Task: estimate the PET-OMAD-S (machine-learned potential) result for Al6P2AsSb3 (P3m1) (+1.5% biaxial strain in the (11-20) plane) (remark: without LO-TO splitting).
Answer: top zone-centre optical mode 403 cm⁻¹

Experimentally, O1 Zn1 (P63mc) has a highest zone-centre phonon of 552 cm⁻¹ (the silent B1 mode, at 10 K, by inelastic neutron scattering, on a single crystal).
Task: estimate the Tersoff (force field) result for O1 Zn1 (#156) (-2.4% biaxial strain in the (0001) plane) (remark: without LO-TO splitting).
Answer: top zone-centre optical mode 674 cm⁻¹